DFT results

1. lithium manganese oxide (LiMnO₄) [Cmcm, No. 63]: DD-PBE0 computed width of the largest electronic gap close to E_F 4.051 eV, computed energy of the lowest unoccupied state relative to the highest occupied state 4.051 eV
2. AgSnInSe3 [Cmcm]: HSE computed width of the largest electronic gap close to E_F 1.416 eV, computed energy of the lowest unoccupied state relative to the highest occupied state 1.416 eV
3. InGa4BAs6 [P-4m2]: DD-PBE0 computed width of the largest electronic gap close to E_F 0.656 eV, computed energy of the lowest unoccupied state relative to the highest occupied state 0.656 eV
4. NiBiF5 [C2/c], Cl substituting for F (site 1 of 3), 1 in 20: HSE (remark: not the ground state) computed width of the largest electronic gap close to E_F 4.702 eV, computed energy of the lowest unoccupied state relative to the highest occupied state 4.702 eV, total spin magnetic moment of the cell 8 Bohr magnetons, largest atomic spin magnetic moment 1.802 Bohr magnetons
5. magnesium cadmium telluride (MgCd₂Te₃) [P3m1, No. 156], neutral V_Mg (site 1 of 2), 36-atom cell: r²SCAN computed width of the largest electronic gap close to E_F 1.376 eV, computed energy of the lowest unoccupied state relative to the highest occupied state 0.000 eV
6. cadmium mercury sulfide (CdHgS₂) [Pna2₁, No. 33], Au_Hg, 1 in 8: SCAN+rVV10 computed width of the largest electronic gap close to E_F 0.341 eV, computed energy of the lowest unoccupied state relative to the highest occupied state 0.000 eV
7. β-ZnMoO₄, Mn_Mo, 1 in 4: RS-DDH computed width of the largest electronic gap close to E_F 2.692 eV, computed energy of the lowest unoccupied state relative to the highest occupied state 2.692 eV, total spin magnetic moment of the cell 1 Bohr magnetons, largest atomic spin magnetic moment 2.826 Bohr magnetons; vs lab value: ZnMoO4 (P2/c): optical gap 3.17 eV (at an unstated temperature, by optical absorption, on a powder of microcrystals)
8. CuAlSTe [I212121], Cl substituting for S, 1 in 8: HSE computed width of the largest electronic gap close to E_F 1.834 eV, computed energy of the lowest unoccupied state relative to the highest occupied state 0.000 eV
9. calcium manganese nickel oxide (Ca₃MnNiO₆) [R3̄c, No. 167], Sn_Mn, 1 in 4: DD-PBE0 (remark: not the ground state) computed width of the largest electronic gap close to E_F 3.800 eV, computed energy of the lowest unoccupied state relative to the highest occupied state 3.800 eV, total spin magnetic moment of the cell 17 Bohr magnetons, largest atomic spin magnetic moment 2.635 Bohr magnetons
10. LiLaC₂N₄ [P2₁/m, No. 11], Cd_Li, 1 in 4: HSE computed width of the largest electronic gap close to E_F 3.131 eV, computed energy of the lowest unoccupied state relative to the highest occupied state 0.000 eV
11. lithium lanthanum iron oxide (LiLa₂FeO₆) [R3̄, No. 148], Ir_Fe, 1 in 4: HSE (remark: not the ground state; doubtful) computed width of the largest electronic gap close to E_F 1.372 eV
12. BeHg3S4 [I-42m]: r²SCAN computed width of the largest electronic gap close to E_F 0.794 eV, computed energy of the lowest unoccupied state relative to the highest occupied state 0.794 eV